MgLu2GeO6 (R3), -1.2% biaxial strain in the (0001) plane by r²SCAN+SOC => strain energy per atom 4.064 meV/atom, average in-plane normal stress (+ tensile, − compressive) -4.952 GPa
ScGaAlN3 (I4mm) by PET-OMat-S (machine-learned potential) => single-crystal elastic constant C44 179.7 GPa, Poisson's ratio (Voigt–Reuss–Hill average) 0.224, polycrystalline longitudinal sound velocity 8.882 km s⁻¹, vt (polycrystal) 5.295 km s⁻¹, elastic-constant Debye temperature TD 808.7 K
Rb2LiBi (Cmcm), +2% biaxial strain in the (001) plane, other dimensions held by HSE => theoretical minimum direct band gap 0.888 eV, strain energy per atom 2.858 meV/atom, average in-plane normal stress (+ tensile, − compressive) 0.522 GPa
Ca3PdAg2 (P4/mmm) by HSE => softest optical mode frequency at q = 0 (negative if unstable) 56.43 cm⁻¹
NaBaAgVSe4 (I-4) by HSE => E_f -1.15 eV per atom
CsPbTlCl6 (P312) by HSE => theoretical minimum direct band gap 3.236 eV
Sc3CuGa2AlGe2 (Amm2) by GGA-PBEsol => E_f -0.67 eV per atom
Mg3NiO4 (Pm-3m), -3% uniaxial strain along [110] by HSE => theoretical energy band gap 4.98 eV
NaBiF6 (R-3) by r²SCAN (remark: doubtful) => mean atomic volume 15.2 A^3/atom; vs experiment: volume = 16.36 Å³/atom (diffraction)
YTeH (P-6m2), -3.6% uniaxial strain along [0001] by r²SCAN => a 4.041 Å, unit cell dimension c 4.078 Å, theoretical density 6.264 g/cm³, average nearest-neighbor distance 2.588 Å, d_min(Y–first shell) 2.333 Å, largest Y–ligand distance in the first coordination shell 2.333 Å; vs experiment: unstrained YTeH (P-6m2): a = 4.01 Å
Li6SbAs (P4/nmm), 2 + 2 superlattice by rMS-RPBEl => mean atomic volume 16.4 A^3/atom
LaFClI (R3m) by PBEsol+D3 => orientationally averaged effective hole mass (harmonic average) 0.785 m0
GaCl2I (P-1), at 1 GPa by MACE-MPA-0+D3(BJ) (machine-learned potential) (remark: without LO-TO splitting) => highest Γ-point phonon frequency 394 cm⁻¹
SnSiO4 (Pnc2) by GGA-PBEsol => Hill-averaged shear modulus GH 86.67 GPa, E_Hill 229.2 GPa, Poisson's ratio (Voigt–Reuss–Hill average) 0.322, polycrystalline longitudinal sound velocity 7.441 km s⁻¹, vt (polycrystal) 3.812 km s⁻¹
SrAg5Zn (I-4m2) by SevenNet-l3i5 (machine-learned potential) => E_f -0.17 eV per atom
ScPt2Zn (I4/mmm) by HSE12s => theoretical energy band gap 0.00 eV